First-principles data

[r2SCAN+rVV10] alpha-BaCu2S2: volume per atom = 18.9 Å³/atom; vs experimental value: volume = 19.67 Å³/atom (diffraction)
[HSE06, with the vacuum from r2SCAN+rVV10] CsCd(NO3)Cl2 (P63/mmc), (11-20) surface: E_vac − E_VBM (HSE06) = 8.04 eV, depth of the HSE06 conduction band edge below the vacuum level at the most stable surface = 2.84 eV
[r2SCAN+rVV10] Cr15Ta16PoO88 (R3m): crystal density = 5.16 g/cm3, decomposition energy (negative if stable) = 26 meV per atom, energy of cohesion = 6.01 eV atom⁻¹
[r2SCAN+rVV10] TlSrCl3 (Pnma): magnetization M = 0.00 Bohr magnetons per atom
[r2SCAN] TaMnIr2 (Fm-3m): crystal density = 16.78 g/cm3, decomposition energy (negative if stable) = 55 meV per atom, energy of cohesion = 6.90 eV atom⁻¹, DOS at EF = 0.39 per eV per atom
[derived from HSE06, and from the study of self-trapping (r2SCAN, with the carrier's self-interaction removed), with any spin-orbit correction] Mg3MoO6 (R-3): theoretical band gap (including any spin-orbit correction) minus the self-trapped hole level depth = 1.51 eV
[HSE06] GaAl2N3 (Cm): theoretical band gap = 4.68 eV; vs experimental value: GaAl2N3 (alloy, P63mc): band gap = 4.87 eV (film, optical transmittance and reflectance)
[r2SCAN] Ni4Ga3Ge (R3): volume per atom = 12.3 Å³/atom
[r2SCAN] La3NiPt (R3): shear modulus G = 5 GPa, Young's modulus E = 14 GPa
[r2SCAN] Sc3BeSi3 (Imm2): crystal density = 3.20 g/cm3, energy of cohesion = 4.98 eV atom⁻¹, DOS at EF = 0.547 per eV per atom
[r2SCAN+rVV10] Pb5Bi2Se8 (P-3m1), neutral missing Se atom: change in total cell magnetization due to one vacancy = 0.00 μB
[r2SCAN+rVV10] HgCd4Ga2Se8 (P2), neutral missing Ga atom, gallium chemical potential at its upper limit: energy of formation = 3.63 eV
[HSE06 with spin-orbit coupling] ordered Mg0.5Cd0.25Zn0.25Se (I-42m): difference between the direct and fundamental band gaps (HSE06+SOC) = 0.00 eV, SOC-induced band gap narrowing (HSE06) = 0.14 eV
[r2SCAN] Ce2(CN2)NCl (Cmmm) (remark: the magnetic order is undecided): magnetization M = 0.29 Bohr magnetons per atom
[r2SCANh] TlGa15N16 (Im-3m): theoretical band gap = 1.44 eV
[r2SCAN] spinel Y2MgSe4, (100) face: valence band maximum below the vacuum level = 5.80 eV
[r2SCAN] TbNbRu2 (P4/mmm): crystal density = 10.69 g/cm3, decomposition energy (negative if stable) = -54 meV per atom, DOS at EF = 0.46 per eV per atom
[r2SCANh] TiSn7O16 (C2): volume per atom = 11.5 Å³/atom
[r2SCAN+rVV10] Ca2Fe7O11 (C2/m): crystal density = 5.18 g/cm3, decomposition energy (negative if stable) = 22 meV per atom, energy of cohesion = 5.48 eV atom⁻¹, DOS at EF = 0.23 per eV per atom
[HSE06] ordered Ga0.75Al0.25P (P-43m): theoretical band gap = 2.28 eV
[HSE06] Na2ZnSe2 (Ibam): theoretical minimum direct energy gap = 2.81 eV, theoretical band-gap energy (incl. SOC) = 2.69 eV, crystal density = 3.73 g/cm3, decomposition energy (negative if stable) = 6 meV per atom; vs experimental value: band gap = 2.9 eV (powder, diffuse reflectance)
[HSE06] SrPbO2 (P21/m): theoretical band gap = 3.18 eV
[r2SCAN+rVV10] BaHg3Bi2 (P6/mmm): formation energy = -0.21 eV atom⁻¹
[HSE06] Co8MnRh15S32 (R-3m): theoretical band gap = 0.37 eV